Simulation summary

| Formula | Space group | System | Functional | Remark | Highest zone-center phonon frequency [cm-1] | experimental value |
|---|---|---|---|---|---|---|
| In$_{2}$PSb | P$\bar{4}$m2 | with the lattice vectors of In$_{2}$PAs | MACE-MPA-0+D3(BJ) (machine-learned potential) | without LO-TO splitting | 341 | - |
| 1T-PtSe$_{2}$ | - | (0001) in-plane biaxial strain of -2% | optB88-vdW | doubtful: it relaxed to a cell whose proportions differ from the given one's by over 8%; without LO-TO splitting | 221 | - |
| AlN | - | with the lattice vectors of GaN | GGA-PBE | without LO-TO splitting | 632 | AlN (F-43m): highest zone-centre phonon = 646 cm⁻¹ (film, infrared spectroscopic ellipsometry) |
| CdZnSSe | P3m1 | - | Stillinger-Weber (force field) | without LO-TO splitting | 425 | - |
| HfTiO$_{4}$ | I$\bar{4}$m2 | at a pressure of 10 GPa | GGA-PBE | without LO-TO splitting | 712 | - |
| CuGaO2 | Pna21 | -1.5% biaxial strain in the (100) plane, other dimensions held | PET-OMat-S (machine-learned potential) | without LO-TO splitting | 667 | unstrained CuGaO2 (rhombohedral delafossite, R-3m): highest zone-centre phonon = 729 cm⁻¹ (Raman spectroscopy) |
| InAl$_{5}$As$_{6}$ | Pmm2 | - | GFN1-xTB (tight binding) | without LO-TO splitting | 372 | - |
| CsCl-type TiRu | - | - | GGA-PBEsol | without LO-TO splitting | 231 | - |
| Bi3SbS6 | R3m | - | SevenNet-0+D3(BJ) (machine-learned potential) | without LO-TO splitting | 262 | - |
| AsSbSTe$_{2}$ | R3m | at a pressure of 4 GPa | PET-MAD-S 1.6+D3(BJ) (machine-learned potential) | without LO-TO splitting | 213 | - |
| ZrSiN$_{2}$O | Cc | - | SevenNet-l3i5 (machine-learned potential) | without LO-TO splitting | 947 | - |
| NaInS$_{2}$ | R$\bar{3}$m | - | PET-OMat-S (machine-learned potential) | without LO-TO splitting | 271 | NaInS2 (rhombohedral layered, R-3m): highest zone-centre phonon = 293 cm⁻¹ (film, 300 K, Raman) |
| LaAl2B | P6222 | - | SevenNet-l3i5 (machine-learned potential) | without LO-TO splitting | 655 | - |
| IrSi$_{2}$ | Fm$\bar{3}$m | -2.4% [001] uniaxial strain | r2SCAN meta-GGA | without LO-TO splitting | 326 | - |
| rock-salt TiC | Fm-3m | - | optB86b-vdW | without LO-TO splitting | 526 | - |
| NiFePBr | - | sheet | PET-OMat-S (machine-learned potential) | without LO-TO splitting | 375 | - |